DFT results

| Crystal | Space group | System | experimental value | Method | Computed band gap E_g [eV] |
|---|---|---|---|---|---|
| CuAu-ordered InGaP2 | - | - | InGaP2 (phase not stated): band gap = 1.8 eV | RPBE+D3 | 0.93 |
| monoclinic NbS2Cl2 | C2/m | -3.6% uniaxial deformation along [001], cell otherwise fixed | unstrained NbS2Cl2 (C2/m): band gap = 1.89 eV (single crystal, 298 K, indirect, optical absorption) | PBE | 1.24 |
| rhombohedral LaBi2FeO6 | R3 | pressurized to 15 GPa | - | LAK | 2.14 |
| monoclinic AlB7N8 | Cm | - | - | HSE06@PBE | 3.48 |
| monoclinic TiWO5 | C2 | in the HfWO5 lattice | - | HSE06 | 2.98 |
| tetragonal Ti2Pt2SiGe | P-4m2 | uniaxial strain ε = -1.2% along [100] | - | GW (G0W0 from PBEsol) | 1.20 |
| tetragonal PbSn4 | I-4m2 | - | - | PBEsol | 0.00 |
| WSeTe | - | sheet, +1% uniaxial strain in its plane, at right angles to a shortest lattice vector | - | GLLB-SC | 1.91 |
| rhombohedral CdZnSSe | R3m | - | Cd0.5Zn0.5S0.5Se0.5 (wurtzite, P63mc): band gap = 2.43 eV (film, 300 K, optical transmission) | HSE06@PBE | 2.13 |
| rhombohedral molybdenum(IV) sulfide | - | - | - | PBE0@PBE | 1.91 |
| Ta3Nb3C2P4 | P-3m1 | on the lattice of Ta3Nb3C2As4 | - | rev-vdW-DF2 | 0.00 |
| tetragonal In2GaPAs2 | P-4m2 | (001) plane strained biaxially by -1% | - | HSE06@PBE | 0.80 |
| trigonal ZrTiAs2 | P3m1 | ordered, space group P3m1, 32% unlike pairs | - | PBE | 0.00 |
| tetragonal CdBe2Ge2 | P4/nmm | - | - | PBE+D3 | 0.00 |
| monoclinic Sr2PtSeO6 | C2/m | - | - | GW (G0W0 from PBE) | 3.92 |
| PdSTe | P3m1 | - | - | LDA | 0.00 |
| tetragonal KBiGe2O6 | I-42m | - | - | HSEsol | 2.59 |
| trigonal CuSb2GaSe5 | P3m1 | - | - | PBEsol+D3(BJ) | 0.00 |
| trigonal GeVCSn | P3m1 | in the GeTaCSn lattice | - | PBEsol | 0.00 |
| rock-salt tin(II) sulfide | - | (001) plane strained biaxially by +1% | unstrained SnS (Pnma): band gap = 1.06 eV (single crystal, 300 K, indirect, XPS and IPES) | PBEsol | 0.00 |
| monoclinic InGaN2 | Cm | uniaxial strain ε = +3% along [001] | In0.5Ga0.5N (alloy, wurtzite, P63mc): band gap = 1.75 eV (film, 295 K, optical absorption) | PBE0@PBE | 2.08 |
| hexagonal sodium bismuth sulfide (NaBiS2) | P-6m2 | - | NaBiS2 (alloy, Fm-3m): band gap = 1.4 eV (nanostructure, optical absorption) | r2SCAN | 1.84 |
| thallous iodide (TlI) | - | free-standing 2D crystal | - | PBE0@PBE | 4.18 |
| LaB6 | Pm-3m | on the lattice of YB6 | - | PBEsol | 0.00 |
| orthorhombic AgCd2AlTe4 | Amm2 | - | - | HSE06 | 1.05 |
| tetragonal Pb2ZrHfO6 | P4mm | - | - | HSE06 | 3.31 |
| 3R-niobium diselenide | - | - | NbSe2 (2H, P63/mmc): band gap = 0 eV (a metal, no gap) | GFN1-xTB (tight binding) | 0.00 |
| Hf3ZrO8 | P1 | +4.5% shear strain between [010] and [001] | - | HSE06@PBE | 5.84 |
| trigonal InAlBN3 | P3m1 | - | - | HSE06 | 0.70 |
| D022 niobium trialuminide | - | - | NbAl3 (phase not stated): band gap = 0 eV (metallic, no gap) | PBE | 0.00 |
| monoclinic GeSi2N4 | P2_1/m | - | - | HSE06@PBE | 5.43 |
| trigonal YInN2 | P3m1 | - | - | RPBE | 0.64 |